Computed values

CsCl-type MgRh
functional: r²SCAN
magnetization M: 0.00 μB per atom

iron dioxide (I4_1/amd)
functional: r²SCAN
V/N: 11.2 A^3/atom
lab value: FeO2 (P1): volume = 14.21 Å³/atom (diffraction)

barium rhodium tin oxide BaRh2SnO6 (Cmcm), (0 0 1) surface plane
functional: r²SCAN
E_vac − E_VBM: 1.89 eV

CsO3SbSr (P3)
functional: r²SCAN
mass per unit volume: 4.85 g/cm^3
crystal binding energy relative to isolated atoms: 4.41 eV atom⁻¹

scandium hafnium nitride Sc3HfN4 (Pm-3m), wavelength: 633, thickness: 10
functional: r²SCAN
difference in %R between polarizations (λ = 633 nm): 0 points

SeTe (P4/nmm)
functional: r²SCAN
magnetization M: 0.00 μB per atom

scandium magnesium oxide Sc4Mg4O3 (F-43m)
functional: r²SCAN+rVV10
V/N: 19.4 A^3/atom

spinel Cu2GeO4 (I4_1/amd)
functional: r²SCAN+U
magnetization M: 0.00 μB per atom

CaMgAu4 (F-43m)
functional: r²SCAN
magnetization M: 0.00 μB per atom

SSe3Zn4 (P-43m)
functional: r²SCANh, of the electrons alone, at long wavelengths
birefringence: 0.000
refractive index: 2.411

LiMg2Be8AlN8 (C2/m)
functional: HSE06
calculated E_g: 5.42 eV

intermetallic SrPb2 (Pnma)
functional: r²SCAN
ΔE_f: -0.52 eV atom⁻¹

intermetallic LaRu2Sn2 (P4/nmm), (2 1 1) surface plane
functional: r²SCAN
work function φ: 3.89 eV

sodium bismuth sulfide NaBi3S4 (Pm-3m)
functional: r²SCAN+rVV10
ΔE_f: -0.48 eV atom⁻¹

CdGa2Mg2Sb2Se3 (Imm2), (0 3 1) surface plane
functional: r²SCAN
surface energy σ: 0.63 J/m^2

KCa3N12 (P6/mmm), wavelength: 633, thickness: 10
functional: r²SCAN
minimum plasma energy over polarizations: 2.10 eV
second-largest principal plasma energy ħω_p as a fraction of the largest: 1
R(633 nm): 38 %
−ε_1/ε_2 at 633 nm: 0.53
L*: 74
a* (redness/greenness): -6

F12S2Si (R-3m), (0001) surface plane
functional: r²SCAN+rVV10
surface energy σ: 0.08 J/m^2

Zn3BeS4 (R3m)
functional: r²SCANh
V/N: 18.3 A^3/atom

cesium copper zirconium selenide CsCuZrSe3 (Cmcm)
functional: HSE06
calculated min. direct gap: 1.02 eV

BaZnSnAs (I4/mmm)
functional: r²SCAN+rVV10
V/N: 27.2 A^3/atom

Be3Se2Te (Cmc2_1)
functional: r²SCAN+rVV10
bulk modulus B_0: 73 GPa

mercury indium selenide (I-42m), bands: hse06, direction: fastest, kelvin: 300, field: 20, length: 50
functional: ensemble Monte Carlo (on r²SCAN's valleys corrected by HSE06)
electron ⟨v⟩ over the first 50 nm travelled at F = 20 kV/cm: 1.02 10⁷ cm/s
electron mobility parallel to the electric field (Monte Carlo): 740 cm² V⁻¹ s⁻¹

intermetallic Sc3Rh4Al (P4/mmm)
functional: r²SCAN
V/N: 15.7 A^3/atom

BiScCl6 (R3)
functional: r²SCAN
calculated E_g: 4.08 eV